Computed values

DFT (PBE) run on C2 Si1 Ti1 (No. 160), +0.8% uniaxial strain along [11-20] finished: calculated E_g (direct) = 1.410 eV
DFT (PBEsol) run on Ni5Ge3 (C2/c) finished: unit-cell parameter a = 10.69 Å, unit-cell edge length b = 6.655 Å, c-axis lattice parameter = 6.286 Å, density = 8.850 g/cm^3, mean nearest-neighbour distance = 2.359 Å, angle β between the conventional lattice vectors a and c = 120.9 deg
PBE+D3 run on demicheleite-(Br) (BiSBr), -1.5% biaxial strain in the (100) plane finished: strain energy per atom = 2.619 meV/atom, average in-plane stress (σ_xx + σ_yy)/2 (tensile > 0) = -1.034 GPa
DFT (PBEsol) run on Cr1 Sb2 (No. 34) finished: density of states within about 0.4 eV of the Fermi energy = 0.362 states/eV per atom, largest atomic spin magnetic moment = 2.311 Bohr magnetons; vs expt.: Cr1 Sb2 (orthorhombic marcasite, Pnnm): ordered moment 1.9 μB (for Cr, neutron diffraction)
DFT (PBEsol) run on Ga2 Hg1 S4 (No. 40) finished: ΔH_f = -0.53 eV per atom
r2SCAN meta-GGA run on Ag3 H4 Li1 Pd2 (No. 38), +1% uniaxial strain along [100] finished: unit-cell parameter a = 4.614 Å, unit-cell edge length b = 4.570 Å, c-axis lattice parameter = 10.68 Å, density = 8.075 g/cm^3, mean nearest-neighbour distance = 1.813 Å, minimum first-shell distance around Pd = 1.677 Å
SevenNet-0 (machine-learned potential) run on LiGa2 (P6/mmm) (remark: without LO-TO splitting) finished: highest optical phonon frequency at Γ = 143 cm-1
PBE0@PBE run on Li1 Na1 Nb1 S6 Sb1 (No. 146) finished: calculated E_gap = 2.02 eV